Compound & Symmetry & System & Method & Remark & Result & observed \\
\hline
SnNbO4 & Cm, monoclinic & (010) surface plane, against: water & r2SCAN & - & E_vac − E_VBM (semilocal DFT) 5.89 eV; semilocal EA 4.62 eV & - \\
BaZn2O3 & Immm, orthorhombic & (011) surface plane & r2SCAN & about 1.4 eV more on a face of like energy & E_vac − E_VBM (semilocal DFT) 3.11 eV; semilocal EA 1.01 eV & - \\
Mg4TiN4 & Cmcm, orthorhombic & (100) surface plane & r2SCAN & - & E_vac − E_VBM (semilocal DFT) 4.49 eV; semilocal EA 1.95 eV & - \\
zinc blende GaP & - & (110) surface plane & r2SCAN+D3 & - & E_vac − E_VBM (semilocal DFT) 5.50 eV; semilocal EA 3.68 eV & ionisation energy = 6.01 eV ((110) face), electron affinity = 3.74 eV ((110) face, photoemission ionisation energy less the band gap) \\
Fe2TiO5 & Cmcm, orthorhombic & (023) surface plane & r2SCAN+U+rVV10 & - & E_vac − E_VBM (semilocal DFT) 6.94 eV; semilocal EA 4.35 eV & - \\
MgHgZn2Se4 & I-4 & (001) surface & r2SCAN+rVV10 & - & E_vac − E_VBM (semilocal DFT) 5.79 eV; semilocal EA 4.33 eV & - \\
ScTaO4 & C2/c, monoclinic & (010) surface plane, atoms: as cut, against: SiC & r2SCAN & - & E_vac − E_VBM (semilocal DFT) 8.04 eV; semilocal EA 3.78 eV & - \\
Ga2MoO6 & Pbcn, orthorhombic & (010) surface plane & r2SCAN+rVV10 & - & E_vac − E_VBM (semilocal DFT) 6.58 eV; semilocal EA 4.44 eV & - \\
Cd2TeSe & P-4m2, tetragonal & (112) surface plane, atoms: as cut & r2SCAN+rVV10 & - & E_vac − E_VBM (semilocal DFT) 5.12 eV; semilocal EA 4.14 eV & - \\
AgCr3O8 & C2/m, monoclinic & (001) surface plane, atoms: as cut & r2SCAN+rVV10 & - & E_vac − E_VBM (semilocal DFT) 5.35 eV; semilocal EA 4.15 eV & - \\
tetragonal Sr2NiMoO6 & - & (001) surface plane & r2SCAN+U+rVV10 & from the mean of two faces 1.9 eV apart & E_vac − E_VBM (semilocal DFT) 5.39 eV; semilocal EA 2.85 eV & - \\
Ba3ZnTiWO9 & P3m1, trigonal & (11-20) surface plane, against: InP & r2SCAN & about 1.4 eV less on a face of like energy & E_vac − E_VBM (semilocal DFT) 6.30 eV; semilocal EA 2.93 eV & - \\
zircon-type ScVO4 & I4_1/amd, tetragonal & (110) surface plane, against: InP & r2SCAN+rVV10 & - & E_vac − E_VBM (semilocal DFT) 8.22 eV; semilocal EA 5.21 eV & - \\
Cu2BeSnS4 & I-4 & (100) surface & r2SCAN+rVV10 & - & E_vac − E_VBM (semilocal DFT) 5.19 eV; semilocal EA 4.28 eV & - \\
CdGa4Sb4S & Cm, monoclinic & (11-4) surface plane & r2SCAN+rVV10 & - & E_vac − E_VBM (semilocal DFT) 4.77 eV; semilocal EA 4.02 eV & - \\
HgCdSeS & R3m, rhombohedral & (01-18) surface plane & r2SCAN+rVV10 & - & E_vac − E_VBM (semilocal DFT) 5.62 eV; semilocal EA 5.45 eV & - \\
BeAl2SiN4 & Pc, monoclinic & (010) surface plane & r2SCAN & - & E_vac − E_VBM (semilocal DFT) 6.22 eV; semilocal EA 0.47 eV & - \\
TlAlF4 & P4/mbm & (001) surface & r2SCAN+rVV10 & - & E_vac − E_VBM (semilocal DFT) 6.24 eV; semilocal EA 1.59 eV & - \\
zircon-type TaBO4 & - & (100) surface plane, against: SiC & r2SCAN & - & E_vac − E_VBM (semilocal DFT) 8.16 eV; semilocal EA 4.12 eV; non-hybrid barrier Φ_e for electrons injected from cubic SiC 0.36 eV; hole barrier height from cubic SiC without a hybrid functional 1.97 eV; semilocal barrier height Φ_B from cubic SiC (lower of the electron and hole values) 0.36 eV & - \\
MgTeO4 & P2_1/c, monoclinic & (011) surface plane & r2SCAN+D3 & - & E_vac − E_VBM (semilocal DFT) 8.25 eV; semilocal EA 6.00 eV & - \\
KLiBi2S4 & R-3m, rhombohedral & (01-18) surface plane & r2SCAN+rVV10 & - & E_vac − E_VBM (semilocal DFT) 4.77 eV; semilocal EA 2.99 eV & - \\
Sr6La2Al5Ta3O24 & R-3m, rhombohedral & (10-11) surface plane & r2SCAN & from the mean of two faces 1.7 eV apart & E_vac − E_VBM (semilocal DFT) 4.96 eV; semilocal EA 1.00 eV & - \\
PbSn4Te5 & R-3m, rhombohedral & (10-110) surface plane & r2SCAN+rVV10 & - & E_vac − E_VBM (semilocal DFT) 3.99 eV; semilocal EA 3.77 eV & - \\
Sc4C3 & I-43d, cubic & (100) surface plane, atoms: as cut & r2SCAN+rVV10 & - & E_vac − E_VBM (semilocal DFT) 3.82 eV; semilocal EA 3.39 eV & - \\
Sc2MoO6 & P4_2/mnm, tetragonal & (110) surface plane & r2SCAN & - & E_vac − E_VBM (semilocal DFT) 7.26 eV; semilocal EA 5.13 eV & - \\
AlSiTe & R-3m, rhombohedral & (11-20) surface plane & r2SCAN+rVV10 & - & E_vac − E_VBM (semilocal DFT) 4.90 eV; semilocal EA 3.96 eV & - \\
Mg3Te2Se & Cmc2_1, orthorhombic & (100) surface plane & r2SCAN & - & E_vac − E_VBM (semilocal DFT) 6.32 eV & - \\
BiInO4 & P2/c, monoclinic & (11-1) surface plane & r2SCAN+rVV10 & about 0.7 eV less on a face of like energy; a learned potential puts a cut that couldn't be used 0.18 J/m² lower & E_vac − E_VBM (semilocal DFT) 8.00 eV; semilocal EA 7.51 eV & - \\
Cu2CdGeSe3S & Cm, monoclinic & (221) surface plane & r2SCAN & - & E_vac − E_VBM (semilocal DFT) 5.20 eV; semilocal EA 4.87 eV & - \\
double perovskite Sr2CuTeO6 & - & (110) surface plane, against: InP & r2SCAN+rVV10 & about 1.0 eV more on a face of like energy & E_vac − E_VBM (semilocal DFT) 3.84 eV; semilocal EA 3.05 eV & - \\
MgPtO3 & R-3, rhombohedral & (0001) surface plane & r2SCAN & - & E_vac − E_VBM (semilocal DFT) 6.15 eV; semilocal EA 3.64 eV & - \\
Cd2SiO4 & Pnma, orthorhombic & (100) surface plane, atoms: as cut & r2SCAN+rVV10 & - & E_vac − E_VBM (semilocal DFT) 6.04 eV; semilocal EA 3.78 eV & - \\